According to r2SCAN, Hf2AlC MAX phase (space group P63/mmc) has a computed bandgap of 0.00 eV.
At the DD-r2SCANH with spin-orbit coupling level, Cs3RbPtTe (space group Pmn21) shows a computed bandgap of 2.95 eV.
According to HSE06, Ba₄LaBiSe₄ (space group I4/m, No. 87) has a computed bandgap of 1.24 eV.
When SiO2 (phase not stated) is measured, the band gap is 9.0 eV (indirect). At the HSE06 level, silicon dioxide (SiO₂) (space group C2/m, No. 12) shows a computed bandgap of 7.52 eV.
According to G0W0 with spin-orbit coupling, GeAs2O7 (space group R-3c) has a computed bandgap of 6.12 eV.
According to r2SCAN+U, Cu2MoO4 (space group I-43d) has a computed bandgap of 2.69 eV.
According to DD-RSH-CAM with spin-orbit coupling, W3SeF16 (space group P-1) has a computed bandgap of 3.82 eV.
According to r2SCAN+rVV10, CsGa₃Th₃Te₃ (space group C2/m, No. 12) has a computed bandgap of 0.00 eV.
Experiment gives Co(SCN)2 (C2/m) a band gap of 3.2 eV (powder, diffuse reflectance). According to HSE06, Co(SCN)2 (space group C2/m) has a computed bandgap of 1.90 eV.
In experiments on V2O5 (Pmmn), the optical gap is 2.3 eV (orthorhombic layered (Pmmn), single crystal, 300 K, transmission EELS). At the DD-RSH-CAM level, α-vanadium(V) oxide shows a computed bandgap of 4.61 eV.
At the HSE06 level, Ca3Ga2As2Te2 (space group R-3m) shows a computed bandgap of 0.43 eV.
At the HSE06 level, Ir₂Ga₂Sn (space group P4̄c2, No. 116) shows a computed bandgap of 0.00 eV.
At the r2SCAN level, NiCu6Sn2 (space group P3m1) shows a computed bandgap of 0.00 eV.
According to HSE06, Li3AgZn2Ge2O8 (space group P222) has a computed bandgap of 2.84 eV.
According to DD-r2SCANH with spin-orbit coupling, PbMg₃Ti₄O₁₂ (space group R3̄, No. 148) has a computed bandgap of 4.75 eV.
According to r2SCANh, MgSc₂HfTe₆ (space group P3̄1m, No. 162) has a computed bandgap of 1.23 eV.
According to r2SCAN, LaMgCu (space group P6̄2m, No. 189) has a computed bandgap of 0.00 eV.
According to r2SCAN+U, CuVO₃ (space group C2/m, No. 12) has a computed bandgap of 1.20 eV.
According to HSE06, La₂TeS₂ (space group I4̄2d, No. 122) has a computed bandgap of 2.02 eV.
In experiments on GeS (Pnma), the band gap is 1.59 eV (single crystal, room-temperature absorption). According to DD-r2SCANH with spin-orbit coupling, orthorhombic germanium monosulfide (space group Pnma, No. 62) has a computed bandgap of 1.74 eV.
According to HSE06, CsAlTiO₄ (space group Pna2₁, No. 33) has a computed bandgap of 6.22 eV.
At the optB86b-vdW level, GeSb4Se7 (space group P-3m1) shows a computed bandgap of 0.00 eV.
At the DD-RSH-CAM with spin-orbit coupling level, Mg₂Hg₈SeS₉ (space group C2, No. 5) shows a computed bandgap of 1.85 eV.
At the HSE06 level, Rb₁₂BaY₁₃SbS₂₅ (space group R3, No. 146) shows a computed bandgap of 1.93 eV.
According to HSE06, CuP₁₅ (space group P2₁/m, No. 11) has a computed bandgap of 1.93 eV.
At the HSE06 level, YTiNbO₆ (space group P2₁/c, No. 14) shows a computed bandgap of 4.95 eV.
At the r2SCAN+rVV10 level, LiHgI₃ (space group P1, No. 1) shows a computed bandgap of 2.03 eV.
In the lab, BeO (P63mc) shows a band gap of 10.59 eV (ground-state structure, not zinc-blende; at Γ). At the HSE06 level, BeO (space group P42/mnm) shows a computed bandgap of 9.09 eV.
At the HSE06 level, Ba₂₁OSe₆S₈F₁₂ (space group P3̄1m, No. 162) shows a computed bandgap of 3.10 eV.
At the HSE06+D3 level, PbF₃ (space group P2/c, No. 13) shows a computed bandgap of 3.42 eV.
At the HSE06 level, MoFeSi (space group F4̄3m, No. 216) shows a computed bandgap of 0.31 eV.
According to HSE06, barium yttrium oxide (BaY₂O₄) (space group Pnma, No. 62) has a computed bandgap of 4.84 eV.